Computed values

With DFT (LDA), we obtain for a two-dimensional (2D) nanosheet of Hf3SSe5 an electron affinity (EA) of 5.27 eV.

With DFT (LDA), we obtain for Pb2CaSrO6 in I-42m a density of 7.645 g/cm3, an average nearest-neighbor distance ⟨dNN⟩ of 2.203 Å, a length of lattice vector a of 5.721 Å, a unit cell dimension c of 8.469 Å and a mean distance d_avg of the 6 nearest atoms from the Pb site of 2.130 Å.

Calculations on RhIr in Pmmm (-1.5% [001] uniaxial strain) with WC yield a density of states within about 0.2 eV of the Fermi energy of 1.105 states/eV per atom.

Calculations on L10 CuNi (+1% [110] uniaxial strain) with rSCAN (remark: doubtful) yield a density of states within about 0.2 eV of the Fermi energy of 0.980 states/eV per atom.

With DFT (PBE), we obtain for SrKCO3F in P-6m2 (+1.5% [0001] uniaxial strain) a lowest optical phonon frequency at Γ (imaginary shown as negative) of 71.30 cm-1, an average high-frequency dielectric constant of 2.298, a directionally averaged long-wavelength refractive index of 1.516 and an optical birefringence (extraordinary minus ordinary) of -0.119. As measured, unstrained SrKCO3F (P-6m2) has a size of the birefringence of 0.1117 (at 532 nm, refractive indices measured at five wavelengths).

Calculations on PbSn3SeS3 in Immm with rVV10 (remark: doubtful: it includes the strain energy of another functional's geometry) yield an enthalpy of formation of -0.57 eV per atom.

With r2SCAN+rVV10, we obtain for ordered Ge1.5Si0.5C in P3m1 a density of states within about 0.2 eV of the Fermi energy of 0.258 states/eV per atom.

With MACE-MPA-0 (machine-learned potential), we obtain for nickel oxide (NiO) in R-3m (+1.2% [0001] uniaxial strain) an atomic volume of 9.6 Å³ per atom. In the lab, unstrained NiO (Fm-3m) shows a volume of 9.11 Å³/atom (diffraction).

Calculations on WMoCuAl5 in P4/mmm (+1.6% biaxial strain in the (001) plane, other dimensions held) with revTPSS yield a calculated VBM–CBM gap of 0.00 eV.

Calculations on SnSiO4 in Cc (+1.2% uniaxial strain along [010]) with LAK (remark: doubtful) yield a hole conductivity effective mass (directional harmonic mean) of 3.724 m0.

With DFT (LDA), we obtain for SnAg4Mg in F-43m (fixed MgCu4Sn cell) (remark: doubtful) a density of states within about 0.2 eV of the Fermi energy of 0.124 states/eV per atom.

With PET-OMat-S (machine-learned potential), we obtain for NiSi in Pmmn a lowest optical phonon frequency at Γ (imaginary shown as negative) of 183.8 cm-1.